{"formula": "orthorhombic WMo3Te8", "sg": "Imm2, #44", "xc": "r2SCAN+rVV10", "remark": "doubtful: it includes the strain energy of another functional's geometry", "formation energy [eV/atom]": -0.24}
{"formula": "tetragonal Ba2SnPbO6", "sg": "I4/m, #87", "xc": "r2SCAN", "remark": "doubtful: it includes the strain energy of another functional's geometry", "formation energy [eV/atom]": -2.18}
{"formula": "CdCu3Sn2O8", "sg": "Imm2", "xc": "MACE-MPA-0 (machine-learned potential)", "formation energy [eV/atom]": -1.18}
{"formula": "cubic RuGe", "sg": "F-43m, #216", "xc": "PBEsol", "formation energy [eV/atom]": 0.62}
{"formula": "ZrSiO4", "sg": "P-421m", "xc": "r2SCAN", "remark": "doubtful: it includes the strain energy of another functional's geometry", "formation energy [eV/atom]": -3.15, "measured": "ZrSiO4 (I41/amd): formation enthalpy -2024 kJ/mol (298 K, NIST-JANAF thermochemical tables)"}
{"formula": "trigonal MgSn2O3", "sg": "P3m1, #156", "xc": "PBEsol", "formation energy [eV/atom]": -1.46}
{"formula": "rhombohedral VGe2As", "sg": "R3m, #160", "xc": "rev-vdW-DF2", "formation energy [eV/atom]": 0.10}
{"formula": "tetragonal Cd2SeTe", "sg": "P-4m2, #115", "xc": "MACE-MPA-0 (machine-learned potential)", "formation energy [eV/atom]": -0.55}
{"formula": "monoclinic Ag2In2Bi", "sg": "Cm, #8", "xc": "PBEsol", "formation energy [eV/atom]": 0.07}
{"formula": "rutile-type zirconium oxide", "xc": "RPBE", "formation energy [eV/atom]": -3.41, "measured": "ZrO2 (monoclinic, P21/c): formation enthalpy -1100.6 kJ/mol (298 K)"}
{"formula": "monoclinic PtRuNi2Si4", "sg": "Pm, #6", "xc": "r2SCAN", "remark": "doubtful: it includes the strain energy of another functional's geometry", "formation energy [eV/atom]": -0.57}
{"formula": "rhombohedral GaAlO3", "sg": "R3, #146", "xc": "MACE-MPA-0 (machine-learned potential)", "formation energy [eV/atom]": -2.57}
{"formula": "SrPbSe2", "sg": "R-3m", "xc": "PBEsol", "formation energy [eV/atom]": -1.29}
{"formula": "monoclinic Pd3Ni5Si8", "sg": "Cm, #8", "xc": "PET-OMat-S (machine-learned potential)", "formation energy [eV/atom]": -0.46}
{"formula": "orthorhombic lead titanium oxide", "sg": "Amm2, #38", "xc": "r2SCAN", "remark": "doubtful: it includes the strain energy of another functional's geometry", "formation energy [eV/atom]": -2.52, "measured": "PbTiO3 (P4mm): formation enthalpy -1191 kJ/mol (single crystal, 298 K, Knudsen effusion mass spectrometry with DSC heat capacities)"}
{"formula": "VHfCN", "sg": "R3m", "xc": "PBEsol", "formation energy [eV/atom]": -1.15}
{"formula": "tetragonal LuVHg", "sg": "I4mm, #107", "xc": "PET-OMat-S (machine-learned potential)", "remark": "not the ground state", "formation energy [eV/atom]": 0.12}
{"formula": "T′-La2PdO4", "sg": "I4/mmm, #139", "xc": "PBEsol", "formation energy [eV/atom]": -2.44}
{"formula": "rhombohedral CaLa2BiO6", "sg": "R-3, #148", "xc": "PBE", "formation energy [eV/atom]": -2.43}
{"formula": "trigonal InGaBSb3", "sg": "P3m1, #156", "xc": "PET-OMAD-S (machine-learned potential)", "formation energy [eV/atom]": 0.25}
{"formula": "tetragonal Li2TaNbO6", "sg": "P4/mmm, #123", "xc": "r2SCAN", "formation energy [eV/atom]": -2.69}
{"formula": "trigonal Bi2SbTe3", "sg": "P3m1, #156", "xc": "PBE+D3(BJ)", "formation energy [eV/atom]": -0.17}
{"formula": "monoclinic Mg4Ni3", "sg": "C2/m, #12", "xc": "MACE-MPA-0 (machine-learned potential)", "formation energy [eV/atom]": -0.06}
{"formula": "orthorhombic NbWO4", "sg": "Cmmm, #65", "xc": "LDA", "remark": "doubtful: it includes the strain energy of another functional's geometry", "formation energy [eV/atom]": -2.60}